Simulation summary

## Bi3SbTe6, freestanding sheet
DFT (LDA) results
valence band maximum below the vacuum level: 5.45 eV

## Ga2NP (space group P-6m2)
rVV10 results
V/N: 20.7 A^3/atom

## Cu2AgNi (space group I-4m2), ε_[110] = -2.4%, uniaxial
EAM (force field) results
energy relative to the unstrained structure: 1.927 meV atom⁻¹
uniaxial tensile stress (negative in compression): -2.168 GPa

## AlAg (space group P-6m2), under biaxial strain of +0.8% in the (0001) plane
SCAN results
DOS near EF (about ±0.2 eV): 0.245 states/eV per atom
mean Fermi velocity ⟨vF⟩: 9.785 10⁵ m/s
energy relative to the unstrained structure: 0.888 meV atom⁻¹
mean in-plane normal stress in the tension-positive convention: 1.335 GPa

## molybdenum dioxide, freestanding sheet, biaxial in-plane strain ε = +2%
hybrid DFT (HSE06) results
CBM depth below vacuum: 6.06 eV

## W4S7Te (space group P3m1), ε_[11-20] = -1.5%, uniaxial
PET-OMAD-S+D3(BJ) (machine-learned potential) results
V/N: 17.1 A^3/atom

## In4YN5 (space group I4/mmm)
DFT (PBEsol) results
DOS near EF (about ±0.2 eV): 0.119 states/eV per atom
isotropic shear modulus μ (Hill approximation): 104.2 GPa
VRH Young's modulus: 260.1 GPa
elastic stiffness coefficient c11: 310.0 GPa
elastic stiffness coefficient c12: 76.05 GPa
elastic stiffness coefficient c13: 121.2 GPa

## Bi4AsTe4I (space group C2/m), under biaxial strain of +1% in the (100) plane
PBE+D3(BJ) results
energy relative to the unstrained structure: 1.178 meV atom⁻¹
mean in-plane normal stress in the tension-positive convention: 0.575 GPa

## GeSiN2 (space group P3m1)
optB88-vdW results
directionally averaged hole effective mass (harmonic mean): 0.536 m0

## 10H-zinc sulfide (space group P63mc), under biaxial strain of -0.8% in the (0001) plane
TASK results
theoretical electronic band gap: 3.86 eV
experiment: unstrained ZnS (phase not stated): band gap 3.54 eV (bulk)

## LiHTaNbO6 (space group R3)
HSEsol results
theoretical electronic band gap: 4.37 eV

## TiW2HfO8 (space group Pm), at a pressure of 8 GPa
DFT (r2SCAN) results
a-axis lattice constant: 4.757 Å
b: 2.911 Å
unit cell dimension c: 9.574 Å
volumetric mass density: 9.043 g/cm³
mean nearest-neighbor separation: 1.958 Å
average distance from the W site to its 6 nearest neighbors: 2.015 Å

## antifluorite dimagnesium carbide
DFT (PBEsol) results
isotropic shear modulus μ (Hill approximation): 83.05 GPa
VRH Young's modulus: 192.9 GPa
elastic stiffness coefficient c11: 284.6 GPa
elastic stiffness coefficient c12: 0.18 GPa
elastic stiffness coefficient c44: 57.02 GPa

## TaYBa2F12 (space group C222), ε_[010] = +2%, uniaxial
DFT (PBEsol) results
theoretical minimum direct energy gap: 4.704 eV

## α-CsCl (space group Pm-3m), +0.75% biaxial strain in the (001) plane
DFT (PBEsol) results
ε∞ (isotropic average): 2.951
direction-averaged n(0): 1.718
linear birefringence (e-ray index minus o-ray index): -0.002
experiment: unstrained CsCl (Pm-3m): electronic permittivity 2.67, refractive index 1.62 (single crystal, long-wavelength electronic limit n_inf, extrapolated)

## CrAsS4, sheet, +0.75% biaxial strain in its plane
DFT (PBE) results
remark: not the ground state
CBM depth below vacuum: 5.33 eV